When ZnTa2O6 in Pbcn is calculated with r2SCANh, the magnetic moment is 0.0 μB/atom.
When Ba4 Fe1 O12 Sb2 Sr1 in Fmm2 is calculated with r2SCAN+U (remark: the magnetic order is undecided), the magnetic moment is 0.0 μB/atom.
When C3 Cl1 S1 Ta4 in R3m is calculated with GGA-PBEsol, the shear modulus is 58 GPa and the Young's modulus is 142 GPa.
When Ag1 As4 Ga1 Si2 in Pc (temperature: 300, grain: 50) is calculated with r²SCAN, the lattice thermal conductivity along c at 300 K by the Boltzmann equation in r2SCAN is 7.67 W/(m K) and the share of the lattice thermal conductivity in r2SCAN at 300 K that is left in grains of 50 nm is 30 %.
When BaHfN2 in P4/nmm is calculated with HSEsol, of the electrons alone, at long wavelengths, the birefringence is 0.042 and the refractive index is 2.472.
When Bi2Ru2O7 in Fd-3m is calculated with SCAN, the volume is 13 Å³/atom.
When In2 Mg6 N1 in P4/mmm is calculated with r²SCAN, the magnetic moment is 0.0 μB/atom.
When B6 O13 Zn4 in I-43m (temperature: 300) is calculated with Boltzmann equation in PET-MAD, on a structure that the potential relaxed and DFT didn't, the share of the lattice thermal conductivity that is tunnelling between modes at 300 K by the Boltzmann equation in a learned potential is 2.10 %, the share of the heat-carrying phonons' scattering that is by four-phonon collisions at 300 K by the Boltzmann equation in a learned potential is 2.0 %, the free path beyond which half of the heat is carried at 300 K by the Boltzmann equation in a learned potential is 171.1 nm, the lattice thermal conductivity along a at 300 K by the Boltzmann equation in a learned potential is 28.81 W/(m K), the lattice thermal conductivity along b at 300 K by the Boltzmann equation in a learned potential is 28.81 W/(m K) and the lattice thermal conductivity along c at 300 K by the Boltzmann equation in a learned potential is 28.81 W/(m K). Experimentally, it has a thermal conductivity of 30 W/(m K) (298 K).
When Bi2 Mo1 O6 in Aea2 is calculated with a photodiode's simulation (drift-diffusion, with HSE06's gap and AMSET on r2SCAN's bands), the photodiode bandwidth is 0.34 GHz, the bandwidth-efficiency product is 0.34 GHz, the saturation current density is 95.2 A/cm² and the quantum efficiency at 248 nm is 100 %.
When Al12 Li4 Sc1 Zn12 in I-43m is calculated with r²SCAN, the bulk modulus is 77 GPa.
When Hg1 Te3 in Im-3m is calculated with r2SCAN+rVV10, the volume is 30 Å³/atom.
When ordered Hg$_{0.375}$Zn$_{0.625}$Se in P-4 is calculated with r2SCAN+rVV10, the volume is 25 Å³/atom.
We ran r2SCAN+DMFT at 600 K with J = 1.1 eV and a fixed double counting, paramagnetic, with an assumed rate for phonons on Mn10FeGe9N20 in I-4 (j: 1.1, double counting: fixed, bands: r2scan, kelvin: 600) and found that its paramagnet's resistivity at 600 K by DMFT is 2658 μΩ cm and its paramagnet's Seebeck coefficient at 600 K by DMFT is 55 μV/K.
We ran HSE on O4 S4 Ti1 Zr3 in P4mm and found that its calculated band gap is 1.4 eV.
We ran r2SCAN, for the best-conducting or the mean polarisation on N8 Sc3 Ta1 Zr3 in P2/m and found that its energy of the lowest plasmon for the best-conducting or the mean polarisation is 1.68 eV.
When the (20-21) surface of ordered Hf$_{0.5}$Zr$_{0.5}$ in P-6m2 is calculated with r²SCAN, the surface energy is 1.9 J/m2.
When Be2GeN2 in Cmc21 (temperature: 300) is calculated with Boltzmann equation in the hybrid HSE06, the mean lattice thermal conductivity in HSE06 at 300 K is 57.3 W/(m K), the lattice thermal conductivity in its worst direction at 300 K by the Boltzmann equation in HSE06 is 34.49 W/(m K), the ratio of the best direction's lattice thermal conductivity to the worst's at 300 K by the Boltzmann equation in HSE06 is 2.45, the mean width of the phonons, as a share of their frequency, at 300 K by the Boltzmann equation in HSE06 is 0.40 % and the share of the lattice thermal conductivity that is tunnelling between modes at 300 K by the Boltzmann equation in HSE06 is 0.00 %.
When Ag1 Lu1 Te4 Zn2 in R3m is calculated with HSE, the least vertical distance from the electrons' band to the next, near its edge, in HSE06, up to 5 eV is 1.01 eV and the limited density-of-states mass of the electrons in HSE06 is 1.65 mₑ.
When Mg1 Se1 Te1 Zn1 in R3m is calculated with r2SCAN+rVV10, the density is 4.51 g/cm³, the energy above competing phases is 38 meV/atom and the cohesive energy is 3.14 eV/atom.
We ran r2SCAN+rVV10 on Pt1 Te4 in C2/m and found that its width of the hyperbolic range of photon energy is 0.00 eV, its chroma C* is 2, its lightness L* is 92, its redness a* is 0.00, its yellowness b* is 2 and its least plasma energy over polarisations is 5.76 eV.
We ran a photodiode's simulation (drift-diffusion, with HSE06's gap and AMSET on r2SCAN's bands) on Na2MgH4 in I4/mmm (wavelength: 248, thickness: 2000, diameter: 50, bias: 3, gap: HSE06, bands: semilocal) (remark: for evenly absorbed light, since the calculation absorbs none) and found that its photodiode bandwidth is 1.89 GHz and its saturation current density is 601.0 A/cm².
When α-arsenic(III) telluride in C2/m (temperature: 300) is calculated with r2SCAN+rVV10, the lattice thermal conductivity along c at 300 K by the Boltzmann equation in r2SCAN is 0.97 W/(m K). In the lab, it shows a thermal conductivity of 2.5 W/(m K) (298 K).
When Mg19Zn8N18 in P31m is calculated with r²SCAN, the volume is 12 Å³/atom.
When BaZn2Ga2 in I4/mmm (spin-orbit: if heavy) is calculated with linear response in r2SCAN, the electron-phonon coupling λ in r2SCAN, with any correction for spin-orbit coupling is 0.61.
We ran r²SCAN on B2 Ir2 Nb1 in Cc and found that its shear modulus is 112 GPa and its Young's modulus is 299 GPa.
When O6 Po1 Ti2 in C2 is calculated with r2SCANh, the volume is 12 Å³/atom.
We ran r²SCAN on Ba6 K1 Nb3 O13 in P4mm and found that its volume is 16 Å³/atom.
We ran GGA-PBEsol on C3 Nb2 Ti1 in C2/m and found that its logarithmic mean energy of the phonons that couple is 36.5 meV, its London penetration depth without defects is 43 nm, its coherence length without defects is 109 nm, its spread of the superconducting gap over the Fermi surface is 29 % and its product of λ and the phonons' mean square energy is 1311 meV².
When Mn1 O3 Zn1 in R3c is calculated with r²SCAN, the bulk modulus is 221 GPa.
When Ge2SiAs in R-3 is calculated with r2SCAN+D4, the magnetic moment is 0.0 μB/atom.
When Au2 Cs1 in Pmma is calculated with r2SCAN, from the optical spectrum, the plasma energy of the free electrons is 4.57 eV.
When the (0001) surface of Bi1 In1 Pb2 in P-6m2 is calculated with r2SCAN+rVV10, the surface energy is 0.4 J/m2.